formula	space group	system	observed	theory	remark	volume [Å³/atom]
O3 Sn1 Sr1	Imma	-	O3 Sn1 Sr1 (Pnma): volume 13.07 Å³/atom (diffraction)	DFT-PBEsol	-	13
CuIn2	P-3m1	-	-	RPBE	-	22
ordered Cd₀.₅Zn₀.₅Te	P3m1	-	-	PBE+D3(BJ)	-	31
ordered W₀.₅Mo₀.₅PCl	P6̄m2	-	-	PBE+D3(BJ)	-	17
Li1 Na1 O1	P4/nmm	-2.4% biaxial strain parallel to (001)	-	WC	-	10
hexagonal close-packed Re	-	-	volume 14.71 Å³/atom (diffraction)	DFT-PBE	-	15
Co2 Ni1 Ru1	R3m	-	-	DFT-PBE	-	12
Ge1 Mo1 Si5 W2	Cm	-	-	DFT-PBEsol	-	14
Mg6 Mn6 V1	C222	-	-	DFT-PBE	-	17
CuPt-ordered InP₀.₅As₀.₅	-	-	-	PBEsol+D3(BJ)	-	26
Co6 Fe5 Ni1 Pt2	P4mm	-	-	EAM (force field)	-	11
As2 Co1 Mn1 Sb2	Pm	-	-	DFT (LDA)	doubtful	17